Ti2CO in R-3m was studied in r2SCAN meta-GGA, where its bulk modulus equals 239 GPa.

Within r2SCAN meta-GGA, KPd2O3 in R-3m is found to have a density of 5.00 g/cm³.

Within DFT (PBE), KAgS in Cmcm is found to have a magnetic moment of 0.00 μB/atom.

Within DFT (PBEsol), BaNiS$_2$ in P4/nmm, #129 is found to have a magnetic moment of 0.00 μB/atom.

Within r2SCAN meta-GGA, K$_3$Gd$_2$Ir$_2$O$_8$ in P2, #3 is found to have a magnetic moment of 0.87 μB/atom.

NaCaHoH$_6$ in P-6, #174 was studied in HSE06 hybrid DFT (remark: 4f levels left out), where its calculated band gap equals 4.24 eV.

Within r2SCAN+rVV10, Na$_2$CuNiCl$_6$ in P2$_1$/c, #14 is found to have a calculated least direct gap of 0.80 eV.

Within r2SCAN meta-GGA, CsCuZnP$_4$ in I-4m2, #119 (spin polarization neglected) is found to have a density of 4.46 g/cm³, a cohesive energy of 3.11 eV/atom and a states at Fermi level of 0.20 per eV per atom.

Within DFT (PBEsol), Lu4Hf3N4S6 in Pm is found to have a density of 8.24 g/cm³.

Li$_3$Mn$_2$O$_5$ in P-1, #2 was studied in r2SCAN+U, where its formation energy equals -2.17 eV/atom.

CsSrCl3 in Cmcm was studied in HSE06 hybrid DFT, where its calculated least direct gap equals 6.80 eV.

Within r2SCAN meta-GGA, Li$_2$AuF$_5$ in C2/c, #15 is found to have a formation energy of -2.15 eV/atom.

ThFe$_3$Al$_2$ in Cmmm, #65 was studied in r2SCAN meta-GGA, where its formation energy equals -0.23 eV/atom.

Cs2RuO4 in C2/m was studied in r2SCAN+rVV10, where its magnetic moment equals 0.00 μB/atom.

Within HSE06 hybrid DFT, KScTe$_2$ in P6$_3$/mmc, #194 is found to have a calculated band gap of 1.57 eV.

Within r2SCAN meta-GGA, LiCoO2 in Fd-3m is found to have a density of 5.14 g/cm³, an energy above competing phases of -52 meV/atom and a cohesive energy of 4.75 eV/atom. In experiments on LiCoO2 (layered rhombohedral, R-3m), the density is 5.05 g/cm³.

EuRu$_2$P$_2$ in I4/mmm, #139 was studied in r2SCAN+rVV10, where its magnetic moment equals 1.37 μB/atom.

ThIr$_2$Al$_2$ in P4/nmm, #129 was studied in r2SCAN meta-GGA, where its shear modulus equals 32 GPa and its Young's modulus equals 90 GPa.

Rh$_2$Be$_{15}$Ga$_2$ in P-6m2, #187 was studied in DFT (PBE), where its formation energy equals -0.17 eV/atom.

K$_2$TlFe$_3$O$_6$ in P1, #1 was studied in r2SCAN meta-GGA, where its magnetic moment equals 0.00 μB/atom.

Within r2SCAN meta-GGA, Na$_2$S in Pmm2, #25 is found to have a volume of 23.1 Å³/atom. Measurements on Na2S (Fm-3m) find a volume of 23.39 Å³/atom (diffraction).

Ag$_2$CdO$_4$ in P-1, #2 was studied in r2SCAN meta-GGA, where its density equals 6.27 g/cm³, its energy above competing phases equals 150 meV/atom, its cohesive energy equals 2.91 eV/atom and its states at Fermi level equals 0.10 per eV per atom.

A-site-ordered perovskite CaCu$_3$V$_4$O$_{12}$ was studied in DFT (PBE), where its volume equals 9.8 Å³/atom. When it is measured, the volume is 9.66 Å³/atom (diffraction).

Within r2SCAN+rVV10, IO$_2$ in C2, #5 is found to have a formation energy of -0.14 eV/atom.